DFT results

According to GGA-PBE, the (11-20) surface of Sn2GePb (P3m1) (9.0 Å film) (remark: doubtful: it includes the strain energy of another functional's geometry) has a surface formation energy of 0.27 J m⁻². At the GGA-PBEsol level, Ba substituting for Sr in cubic Laves phase SrPd2 (Fd-3m) (12.5% Ba) shows a D(E) averaged from about 0.4 eV below to about 0.4 eV above E_F of 0.443 states/eV per atom. At the PBE+D3(BJ) level, a neutral indium-on-selenium antisite (InSe) (site 1 of 2) in epsilon-indium(II) selenide (P6̄m2, no. 187) (32-atom supercell at -2% (0001) epitaxial strain) (remark: doubtful: the moment doesn't fit the electron count, so bands are partly filled on this k-mesh) shows a total magnetic moment per cell of 0.556 μB and a largest local magnetic moment (spin contribution) of 0.042 μB. At the GGA-PBE level, the (112̄0) surface of InN (indium mononitride) (3.6 Å slab) shows a mean NN distance of 2.073 Å, a geometric slab thickness excluding atomic radii of 1.839 Å and a minimum nearest-neighbour distance of 2.073 Å. According to r²SCAN, a C54 titanium digermanide(100) slab (Fddd, no. 70) (3.7 Å slab) has an E_vac − E_F of 4.07 eV. At the GGA-PBE level, monoclinic Ga2S3 (Cc) shows a bulk modulus K of 30 GPa. In the lab, it shows a bulk modulus of 47 GPa (powder, high-pressure X-ray diffraction). At the GGA-PBEsol level, an IrPd₂NiGe₂(001) slab (P4̄m2, no. 115) (12.7 Å slab) shows a mean NN distance of 2.468 Å, a geometric slab thickness excluding atomic radii of 10.57 Å and a minimum nearest-neighbour distance of 2.416 Å. At the LAK level, Mg3CdZn2O6 (P3m1) shows a calculated maximum gap around the Fermi energy of 1.502 eV and a calculated energy separation between the highest filled and lowest empty states of 1.502 eV. At the GGA-PBEsol level, a neutral Be-on-Ga antisite in Be2Ir4GaAl (R-3m) (32-atom cell, from the pure elements) shows a formation energy E_f of 0.10 eV. At the GGA-PBEsol level, an Y₂Ni₂Al(100) slab (Immm, no. 71) (4.1 Å slab) shows a mean NN distance of 2.484 Å, a geometric slab thickness excluding atomic radii of 2.498 Å and a minimum nearest-neighbour distance of 2.285 Å. According to GGA-PBEsol, B substituting for C in ScTaCO (P-6m2) (1 in 8) has a D(E) averaged from about 0.4 eV below to about 0.4 eV above E_F of 0.232 states/eV per atom. According to rVV10, the (001) surface of rock-salt HfC (Fm-3m) (4.6 Å film) has a D(E) averaged from about 0.2 eV below to about 0.2 eV above E_F of 0.129 states/eV per atom.